Simulation summary

At the r2SCAN level, triclinic Ag<sub>2</sub>Sn<sub>3</sub>PbAs<sub>6</sub> (space group P1, triclinic) shows a density of 6.015 g/cm³, a mean distance to the nearest neighbour of 2.588 Å, a lattice constant a of 7.410 Å, a lattice constant b of 7.439 Å, a lattice constant c of 7.470 Å and a mean distance from the Pb site to its 4 nearest neighbours of 2.748 Å.
At the r2SCAN level, monoclinic HfCr<sub>3</sub>C<sub>2</sub>N<sub>2</sub> (space group C2/m, monoclinic) shows a density of 8.655 g/cm³, a mean distance to the nearest neighbour of 2.046 Å, a lattice constant a of 11.56 Å, a lattice constant b of 2.867 Å, a lattice constant c of 4.911 Å and a β of the conventional cell of 114.3 °.
According to r2SCAN, rhombohedral Al<sub>7</sub>PAs<sub>4</sub>Sb<sub>2</sub> (space group R3m, rhombohedral) has a density of 3.723 g/cm³, a mean distance to the nearest neighbour of 2.477 Å, a lattice constant a of 4.093 Å, a lattice constant c of 70.37 Å and a mean distance from the Al site to its 4 nearest neighbours of 2.511 Å.
At the PBEsol level, monoclinic La<sub>2</sub>CuSi<sub>2</sub> (space group C2/m, monoclinic) shows a density of 6.030 g/cm³, a mean distance to the nearest neighbour of 2.678 Å, a lattice constant a of 11.03 Å, a lattice constant b of 4.201 Å, a lattice constant c of 10.76 Å and a β of the conventional cell of 118.6 °.
At the rev-vdW-DF2 level, tetragonal tungsten triselenide (space group P-42<sub>1</sub>m, tetragonal) shows a density of 5.837 g/cm³, a mean distance to the nearest neighbour of 2.370 Å, a lattice constant a of 9.800 Å, a lattice constant c of 4.986 Å and a shortest distance from W to another atom of 2.364 Å.
At the PBEsol level, B2 CuSc shows a density of 5.438 g/cm³, a mean distance to the nearest neighbour of 2.782 Å, a lattice constant a of 3.212 Å and a mean distance from the Sc site to its 8 nearest neighbours of 2.782 Å. As measured, it has a = 3.256 Å (diffraction).
According to r2SCAN, CoNiAl2 (space group Pmma) has a density of 6.201 g/cm³, a mean distance to the nearest neighbour of 2.451 Å, a lattice constant a of 4.039 Å, a lattice constant b of 2.814 Å, a lattice constant c of 8.086 Å and a mean distance from the Co site to its 14 nearest neighbours of 2.619 Å.
At the r2SCAN level, hexagonal Sn<sub>3</sub>GeN<sub>2</sub> (space group P6<sub>3</sub>/mmc, hexagonal) shows a density of 7.427 g/cm³, a mean distance to the nearest neighbour of 2.513 Å, a lattice constant a of 3.284 Å, a lattice constant c of 21.86 Å and a mean distance from the Sn site to its first shell of neighbours of 2.433 Å.
At the r2SCAN level, La4GeAsSe2 (space group Imma) (Imma order with 62% unlike pairs) shows a density of 6.055 g/cm³, a mean distance to the nearest neighbour of 3.062 Å, a lattice constant a of 8.742 Å, a lattice constant b of 12.37 Å and a lattice constant c of 8.738 Å.
According to HSE06+D3, triclinic C<sub>10</sub>H<sub>16</sub>N<sub>2</sub>S<sub>2</sub> (space group P-1, triclinic) (P = 1 GPa) has a density of 1.389 g/cm³, a mean distance to the nearest neighbour of 1.144 Å and a mean distance from the S site to its first shell of neighbours of 1.742 Å.
At the PBEsol level, rhombohedral In<sub>2</sub>Al<sub>3</sub>BN<sub>6</sub> (space group R3, rhombohedral) shows a density of 4.860 g/cm³, a mean distance to the nearest neighbour of 1.778 Å, a lattice constant a of 5.439 Å, a lattice constant c of 16.22 Å and a mean distance from the In site to its 4 nearest neighbours of 2.144 Å.
At the PBEsol level, tetragonal LuNiSi (space group I4<sub>1</sub>md, tetragonal) shows a density of 8.666 g/cm³, a mean distance to the nearest neighbour of 2.464 Å, a lattice constant a of 3.872 Å, a lattice constant c of 13.38 Å and a mean distance from the Lu site to its 12 nearest neighbours of 2.955 Å.
According to r2SCAN, monoclinic Sc<sub>2</sub>InAuSe<sub>4</sub> (space group P2/m, monoclinic) has a density of 6.235 g/cm³, a mean distance to the nearest neighbour of 2.748 Å, a lattice constant a of 6.751 Å, a lattice constant b of 3.931 Å, a lattice constant c of 7.885 Å and a β of the conventional cell of 114.0 °.
At the HSE06 level, rhombohedral Zn<sub>5</sub>HgSSe<sub>5</sub> (space group R3, rhombohedral) shows a density of 5.614 g/cm³, a mean distance to the nearest neighbour of 2.446 Å, a lattice constant a of 7.005 Å, a lattice constant c of 19.93 Å and a mean distance from the Zn site to its 4 nearest neighbours of 2.457 Å.
At the r²SCAN+rVV10 level, monoclinic SnWSe<sub>4</sub> (space group C2/m, monoclinic) shows a density of 7.053 g/cm³, a mean distance to the nearest neighbour of 2.564 Å, a lattice constant a of 13.50 Å, a lattice constant b of 3.597 Å, a lattice constant c of 6.792 Å and a β of the conventional cell of 118.0 °.
According to PBEsol, Dy2Si2O7 (space group C2/m) has a density of 5.716 g/cm³, a mean distance to the nearest neighbour of 1.746 Å, a lattice constant a of 6.881 Å, a lattice constant b of 8.967 Å, a lattice constant c of 4.742 Å and a β of the conventional cell of 101.7 °. In experiments on Dy2Si2O7 (type E (orthorhombic)), the density is 5.78 g/cm³ (powder, X-ray density).
According to r2SCAN, cubic PtSTe (space group F-43m, cubic) has a density of 7.797 g/cm³, a mean distance to the nearest neighbour of 2.503 Å, a lattice constant a of 10.65 Å and a mean distance from the Pt site to its 3 nearest neighbours of 2.420 Å.
At the r2SCAN level, monoclinic Cu<sub>2</sub>SiSe<sub>3</sub> (space group Cm, monoclinic) (Cm atomic arrangement) shows a density of 5.180 g/cm³, a mean distance to the nearest neighbour of 2.311 Å, a lattice constant a of 6.794 Å, a lattice constant b of 11.73 Å, a lattice constant c of 6.697 Å and a β of the conventional cell of 109.7 °. As measured, Cu2SiSe3 (β, monoclinic, Cc) has a density of 5.237 g/cm³ (X-ray density).
At the PBEsol level, CsKInBi (space group R3m) shows a density of 4.846 g/cm³, a mean distance to the nearest neighbour of 3.388 Å, a lattice constant a of 5.275 Å, a lattice constant c of 21.15 Å and a mean distance from the K site to its 6 nearest neighbours of 3.508 Å.
According to HSE06, SbSc3S4Te2 (space group Cm) has a density of 3.147 g/cm³, a mean distance to the nearest neighbour of 2.520 Å, a lattice constant a of 13.01 Å, a lattice constant b of 7.579 Å, a lattice constant c of 8.422 Å and a β of the conventional cell of 125.6 °.
At the r2SCAN level, rhombohedral AgAu<sub>8</sub>In<sub>3</sub> (space group R3m, rhombohedral) shows a density of 13.90 g/cm³, a mean distance to the nearest neighbour of 2.863 Å, a lattice constant a of 5.522 Å, a lattice constant c of 27.52 Å and a mean distance from the Au site to its first shell of neighbours of 2.899 Å.
According to HSE06, monoclinic Be<sub>2</sub>Si<sub>2</sub>SbAs<sub>3</sub> (space group C2, monoclinic) has a density of 4.345 g/cm³, a mean distance to the nearest neighbour of 2.301 Å, a lattice constant a of 12.12 Å, a lattice constant b of 5.441 Å, a lattice constant c of 5.445 Å and a β of the conventional cell of 116.4 °.
At the r2SCAN level, SnPtS4 (space group P-4m2) shows a density of 5.548 g/cm³, a mean distance to the nearest neighbour of 2.447 Å, a lattice constant a of 7.241 Å, a lattice constant c of 10.09 Å and a mean distance from the Pt site to its 6 nearest neighbours of 2.398 Å.
At the r2SCAN level, tetragonal Cu<sub>5</sub>Ir (space group P4/mmm, tetragonal) shows a density of 11.69 g/cm³, a mean distance to the nearest neighbour of 2.531 Å, a lattice constant a of 2.617 Å, a lattice constant c of 10.58 Å and a mean distance from the Cu site to its 12 nearest neighbours of 2.566 Å.